crystal  symmetry  method  vertex-corrected QSGW band gap [eV]  lowest direct QP bandgap (QSGW incl. vertex correction) [eV]  lab value
YBiO₃  R3c  QSGW with the vertex  5.45  5.72  YBiO3 (defective fluorite-type cubic, Fm-3m): smallest direct gap 3.6 eV (film, spectroscopic ellipsometry and optical transmission)
wurtsalt ZnZrN2  P3m1  QSGW with the vertex  3.46  4.16  -